Computed values

PBE+U run on EuB2ZrO6 (space group R-3c) finished: length of lattice vector a = 5.074 Å, c = 33.99 Å
LDA run on Mg2Zn3O5 (space group Cm), +1% uniaxial strain along [100] finished: length of lattice vector a = 10.65 Å, b lattice parameter = 3.201 Å, c = 7.810 Å, mass per unit volume = 4.692 g/cm³, average nearest-neighbour interatomic distance = 1.950 Å, d_min(Zn–first shell) = 1.951 Å
LDA run on S3Se2Zn5 (space group R3m), +2.4% [1-100] uniaxial strain finished: length of lattice vector a = 3.885 Å, c = 46.77 Å, mass per unit volume = 4.814 g/cm³, average nearest-neighbour interatomic distance = 2.331 Å, d_min(Se–first shell) = 2.385 Å, maximum distance from Se to its first-shell neighbors = 2.417 Å
PBE run on GeHfS6Si (space group P2) finished: length of lattice vector a = 6.534 Å, b lattice parameter = 7.481 Å, c = 6.775 Å, mass per unit volume = 2.665 g/cm³, average nearest-neighbour interatomic distance = 2.198 Å, ∠(a, c) of the conventional cell = 117.5 deg
PBE run on CuAlTe2 (space group I-42d) finished: length of lattice vector a = 6.100 Å, c = 12.11 Å, mass per unit volume = 5.097 g/cm³, average nearest-neighbour interatomic distance = 2.622 Å; vs measured: a = 5.976, c = 11.8 Å (chalcopyrite, 298 K), density = 5.5 g/cm³ (chalcopyrite)
PBEsol run on NiAs-type MoN (space group P63/mmc) finished: length of lattice vector a = 2.826 Å, c = 5.643 Å, mass per unit volume = 9.359 g/cm³, average nearest-neighbour interatomic distance = 2.157 Å; vs measured: MoN (hexagonal): density = 9.18 g/cm³ (theoretical (full) density)
r²SCAN run on PtTaZnZr (space group P4mm) finished: length of lattice vector a = 3.444 Å, c = 5.862 Å, mass per unit volume = 12.72 g/cm³, average nearest-neighbour interatomic distance = 2.796 Å
PBEsol run on HfO8Ti3 (space group C222), at a pressure of 4 GPa finished: length of lattice vector a = 5.394 Å, b lattice parameter = 9.711 Å, c = 5.401 Å, mass per unit volume = 5.283 g/cm³, average nearest-neighbour interatomic distance = 1.930 Å, d_min(O–first shell) = 1.901 Å
PBE run on Ba2OI2 (space group Ibam), -1.5% biaxial strain in the (001) plane finished: length of lattice vector a = 7.644 Å, b lattice parameter = 13.83 Å, c = 6.925 Å, mass per unit volume = 4.941 g/cm³, average nearest-neighbour interatomic distance = 2.951 Å, d_min(Ba–first shell) = 2.540 Å; vs measured: Ba2OI2 (Ibam): a = 7.492, b = 13.909, c = 6.747 Å (re-indexed published powder X-ray pattern, on the paper's own axes)
PBE+D3(BJ) run on Bi2Te3 (space group R-3m), -1% biaxial strain in the (0001) plane finished: length of lattice vector a = 4.334 Å, c = 30.52 Å, mass per unit volume = 8.033 g/cm³, average nearest-neighbour interatomic distance = 3.091 Å, d_min(Te–first shell) = 3.057 Å, maximum distance from Te to its first-shell neighbors = 3.227 Å; vs measured: unstrained Bi2Te3 (rhombohedral tetradymite, R-3m): a = 4.384, c = 30.487 Å; unstrained Bi2Te3 (tellurobismuthite, R-3m): density = 7.857 g/cm³ (calculated from X-ray cell)
PBEsol run on α-GeTe (space group R3m), +1.5% equibiaxial strain in (0001) finished: length of lattice vector a = 4.225 Å, c = 10.34 Å, mass per unit volume = 6.238 g/cm³, average nearest-neighbour interatomic distance = 2.851 Å, d_min(Ge–first shell) = 2.851 Å, maximum distance from Ge to its first-shell neighbors = 3.137 Å; vs measured: unstrained GeTe (R3m): a = 4.163 Å (powder X-ray diffraction), density = 6.2 g/cm³
PBE+D3(BJ) run on Ag2ClH2P (space group Pm), -0.5% equibiaxial strain in (100) finished: length of lattice vector a = 3.769 Å, b lattice parameter = 4.564 Å, c = 6.183 Å, mass per unit volume = 4.535 g/cm³, average nearest-neighbour interatomic distance = 1.679 Å, d_min(Cl–first shell) = 1.409 Å